Calculated properties

When Au1 Cl1 Li2 O4 Sc2 (space group R-3m) is calculated with HSE06, the calculated VBM–CBM gap is 3.24 eV. When Cd1 O7 Pd1 Sn2 (space group Cmcm) is calculated with HSE06, the calculated VBM–CBM gap is 2.63 eV. When Os2 Ta1 Zr1 (space group Fm-3m) is calculated with r2SCAN+rVV10, the calculated VBM–CBM gap is 0.00 eV. We ran HSE06 on As2 Nb1 O10 V1 (space group P4/n) and found that its calculated VBM–CBM gap is 3.55 eV. We ran r2SCAN on Sb1 Ti3 (space group Pm-3n) and found that its calculated VBM–CBM gap is 0.00 eV. As measured, it has a band gap of 0 eV (A15, a metal, no gap). When LaPaO4 (space group I41/amd) is calculated with HSE06, the calculated VBM–CBM gap is 4.61 eV. When As2 Co1 Fe1 Hf1 Ta1 (space group Pmn2$_{1}$) is calculated with r2SCAN, the calculated VBM–CBM gap is 1.39 eV. When ScAsS (space group Pnma) is calculated with HSE06, the calculated VBM–CBM gap is 0.47 eV. When Ca1 Ir1 O3 (space group Pbam) is calculated with r2SCAN, the calculated VBM–CBM gap is 0.00 eV. When Ca1 Ir1 O3 (post-perovskite, Cmcm) is measured, the band gap is 0.34 eV (resistivity). We ran r2SCAN+rVV10 on Na2 O2 (space group P-62m) and found that its calculated VBM–CBM gap is 2.48 eV. We ran HSE06 on F2 Mg3 N2 O2 Se6 Y6 (space group P-1) and found that its calculated VBM–CBM gap is 3.50 eV. We ran HSE06 on O2 Te1 (space group P2$_{1}$/c) and found that its calculated VBM–CBM gap is 3.60 eV. Experimentally, O2 Te1 (amorphous) has an optical gap of 3.79 eV (bulk glass).